Co1 Hf4 Ir3 Sb4 (space group P4̄3m), Sn(Sb), on 1 of 8 sublattice sites by r²SCAN => unit cell dimension a 6.238 Å, ⟨dNN⟩ (dopant site, 10-fold coordination) 2.954 Å, per-atom volume change ΔV/V0 0.268 %
TaNbC (space group P3m1) by GGA-PBE => unit cell dimension a 3.129 Å, c-axis lattice parameter 4.974 Å
O8 Sn3 V1 (space group Immm) by r²SCAN => unit cell dimension a 6.318 Å, length of lattice vector b 6.625 Å, c-axis lattice parameter 6.637 Å, mass density 6.397 g/cc, average nearest-neighbor distance 1.986 Å, mean separation ⟨d⟩ between tin and its 6 closest neighbors 2.061 Å
Pd1 Pt1 Si2 (space group Pmn2₁), Ni(Pd), on 1 of 8 sublattice sites by GGA-PBE => unit cell dimension a 3.542 Å, length of lattice vector b 5.623 Å, c-axis lattice parameter 6.048 Å, ⟨dNN⟩ (dopant site, 10-fold coordination) 2.623 Å, per-atom volume change ΔV/V0 -1.069 %
fluorite-type barium fluoride by GGA-PBE => unit cell dimension a 6.272 Å [experiment: a = 6.193 Å (powder X-ray diffraction with Rietveld fit)]
InCu3O2 (space group R-3m) by GGA-PBE => unit cell dimension a 5.937 Å, c-axis lattice parameter 9.818 Å
In3SbS2Se4 (space group Cm), As substituting for Se (site 4 of 4), 25% As by PBE+D3(BJ) => unit cell dimension a 6.844 Å, length of lattice vector b 3.909 Å, c-axis lattice parameter 18.38 Å, ⟨dNN⟩ (dopant site, 3-fold coordination) 2.694 Å, per-atom volume change ΔV/V0 -2.110 %
Ni (nickel) by GGA-PBE => unit cell dimension a 3.517 Å [experiment: a = 3.52 Å]
BiSeBr (bismuth selenobromide) (space group Pnma) by PBE+D3(BJ) => unit cell dimension a 8.205 Å, length of lattice vector b 4.104 Å, c-axis lattice parameter 10.36 Å [experiment: a = 8.214, b = 4.108, c = 10.477 Å (powder XRD, on the paper's own axes)]
A15 V3Si (space group Pm-3n), As substituting for Si, 25% As by GGA-PBE => unit cell dimension a 4.712 Å, ⟨dNN⟩ (dopant site, 12-fold coordination) 2.662 Å, per-atom volume change ΔV/V0 0.582 %
GeS (germanium monosulfide), 2D sheet by GGA-PBE => unit cell dimension a 3.631 Å, length of lattice vector b 4.537 Å, average nearest-neighbor distance 2.424 Å, thickness between the outermost atoms 2.572 Å, mean separation ⟨d⟩ between sulfur and its 3 closest neighbors 2.447 Å
Al1 As3 Sr3 (space group Cmce), Hg(Al), on 1 of 4 sublattice sites by r²SCAN => unit cell dimension a 19.42 Å, length of lattice vector b 6.583 Å, c-axis lattice parameter 12.82 Å, ⟨dNN⟩ (dopant site, 4-fold coordination) 2.698 Å, per-atom volume change ΔV/V0 1.402 %
Ge1 Pt2 Si1 (space group Pm) by r²SCAN => unit cell dimension a 8.315 Å, length of lattice vector b 3.647 Å, c-axis lattice parameter 8.327 Å
rhombohedral bismuth selenide, -1% biaxial strain in the (0001) plane by PBE+D3(BJ) => unit cell dimension a 4.104 Å, c-axis lattice parameter 28.62 Å [experiment: unstrained Bi2Se3 (rhombohedral, R-3m): a = 4.14, c = 28.701 Å (300 K, hexagonal setting, powder XRD)]
Ag2 Ga1 Te4 V1 (space group I4̄) by DFT-LDA => unit cell dimension a 6.150 Å, c-axis lattice parameter 12.12 Å
In2PAs (space group P3m1) by GGA-PBEsol => unit cell dimension a 4.221 Å, c-axis lattice parameter 6.938 Å
S4 Sn1 Zr1, 2D sheet by GGA-PBEsol => unit cell dimension a 3.626 Å, length of lattice vector b 6.371 Å, average nearest-neighbor distance 2.545 Å, thickness between the outermost atoms 2.930 Å, mean separation ⟨d⟩ between zirconium and its 6 closest neighbors 2.564 Å
N5 Nb2 Ta2 Ti1 (space group C2/m), O(N) (next to 2 Nb, 3 Ta and 1 Ti), 5% O doping by GGA-PBEsol => unit cell dimension a 9.765 Å, length of lattice vector b 4.317 Å, c-axis lattice parameter 6.883 Å, ⟨dNN⟩ (dopant site, 6-fold coordination) 2.325 Å, per-atom volume change ΔV/V0 0.376 %
YScO₃ (yttrium scandate) (space group R3c) by GGA-PBEsol => unit cell dimension a 5.541 Å, c-axis lattice parameter 14.29 Å, mass density 4.768 g/cc, average nearest-neighbor distance 2.092 Å, shortest nearest-neighbor distance 2.059 Å [experiment: YScO3 (perovskite, Pnma): density 4.931 g/cm³ (from unit-cell volume)]
Ga1 In1 O3 (space group Cm) by GGA-PBE => unit cell dimension a 12.89 Å, length of lattice vector b 3.276 Å, c-axis lattice parameter 6.138 Å, lattice angle β of the conventional cell 101.2 °
Al2 As2 In2 P1 Sb1 (space group Pm), Si(As) (site 2 of 2), 25% Si doping by GGA-PBE => unit cell dimension a 6.084 Å, length of lattice vector b 4.201 Å, c-axis lattice parameter 8.470 Å, ⟨dNN⟩ (dopant site, 4-fold coordination) 2.563 Å, per-atom volume change ΔV/V0 -0.452 %
Ca₂N (dicalcium nitride) (space group R3̄m) by GGA-PBEsol => unit cell dimension a 3.562 Å, c-axis lattice parameter 19.05 Å, mass density 2.241 g/cc, average nearest-neighbor distance 2.404 Å, shortest nearest-neighbor distance 2.404 Å [experiment: a = 3.627, c = 18.972 Å (298 K, diffraction)]
Ir1 Ni1 Si2 (space group Pmm2) by GGA-PBEsol => unit cell dimension a 2.906 Å, length of lattice vector b 3.470 Å, c-axis lattice parameter 4.933 Å, mass density 10.25 g/cc, average nearest-neighbor distance 2.358 Å, shortest nearest-neighbor distance 2.298 Å
Mo1 Se4 W1 (space group Pmma) by PBE+D3(BJ) => unit cell dimension a 12.76 Å, length of lattice vector b 3.280 Å, c-axis lattice parameter 5.682 Å, mass density 8.320 g/cc, average nearest-neighbor distance 2.531 Å, mean spacing of neighbouring layers 6.378 Å